PBE+D3(BJ) run on orthorhombic OSn (Pmn2₁, orthorhombic), nanosheet, 1 layer thick (remark: doubtful) finished: length of lattice vector b = 3.853 angstrom
PBE+D3(BJ) run on beta-AuSe finished: length of lattice vector b = 3.745 angstrom [lab value: a = 8.355, b = 3.663, c = 6.262 Å (X-ray diffraction, on the paper's own axes)]
GGA-PBEsol run on GeS, sheet (remark: doubtful) finished: length of lattice vector b = 3.983 angstrom
GGA-PBE run on GeSi3C6 (Cm) (remark: doubtful) finished: length of lattice vector b = 2.708 angstrom
GGA-PBE run on orthorhombic InS (Pnnm, orthorhombic) finished: length of lattice vector b = 10.69 angstrom, lattice constant c = 3.990 angstrom [lab value: a = 4.451, b = 10.65, c = 3.946 Å (orthorhombic, single crystal, 275 K, single-crystal X-ray diffraction, on the paper's own axes)]
GGA-PBEsol run on BaTeO3 (P21/m) finished: length of lattice vector b = 5.948 angstrom, lattice constant c = 7.029 angstrom, ρ_calc = 5.734 g/cm³, mean distance to the closest neighbouring atom = 2.053 angstrom, β (conventional cell) = 106.0 °, average distance from Ba to its 7 nearest neighbors = 2.783 angstrom [lab value: a = 4.633, b = 5.943, c = 7.104 Å (X-ray diffraction, on the paper's own axes)]
GGA-PBEsol run on GeSi2N4 (Cc), Sb substituting for Ge, 1 in 4 finished: length of lattice vector b = 9.518 angstrom, lattice constant c = 5.717 angstrom
r²SCAN+D3(BJ) run on Sb2S3 (C2/m), As substituting for S (3-fold site), 1 in 18 finished: length of lattice vector b = 3.801 angstrom, lattice constant c = 9.120 angstrom, average bond length at the dopant site (3 nearest neighbors) = 2.675 angstrom, ΔV/V (per-atom volumes) = -2.611 %
GGA-PBE run on MgZnO2 (Cm), Fe substituting for Zn (site 2 of 4), 25% Fe finished: length of lattice vector b = 3.314 angstrom, lattice constant c = 5.704 angstrom, average bond length at the dopant site (4 nearest neighbors) = 2.003 angstrom, ΔV/V (per-atom volumes) = 0.369 %
DFT-LDA run on KNbO3 (Pm), under +2.25% of biaxial strain in the (001) plane finished: length of lattice vector b = 4.036 angstrom, lattice constant c = 4.036 angstrom [lab value: KNbO3 (Pm): a = 4.05, b = 3.992, c = 4.021 Å (nanostructure, on the paper's own axes)]
GGA-PBE run on Hg2CdTe3 (C2) (remark: doubtful) finished: length of lattice vector b = 4.833 angstrom
GGA-PBEsol run on orthorhombic HgO₄S (Pmn2₁, orthorhombic), In_Hg center, dopant: In, 25% finished: length of lattice vector b = 4.873 angstrom, lattice constant c = 4.909 angstrom, average bond length at the dopant site (4 nearest neighbors) = 2.146 angstrom, ΔV/V (per-atom volumes) = 3.273 %
GGA-PBEsol run on YScNb2O8 (P2) (remark: doubtful) finished: length of lattice vector b = 5.407 angstrom
GGA-PBEsol run on Sn2Ge4Se3Te3 (Cm) finished: length of lattice vector b = 12.50 angstrom, β (conventional cell) = 108.9 °
GGA-PBEsol run on monoclinic BaClGe₂Hf (Cc, monoclinic), Sn_Ge center (4-fold site), dopant: Sn, 25% finished: length of lattice vector b = 5.437 angstrom, lattice constant c = 6.185 angstrom, average bond length at the dopant site (4 nearest neighbors) = 2.839 angstrom, ΔV/V (per-atom volumes) = 3.491 %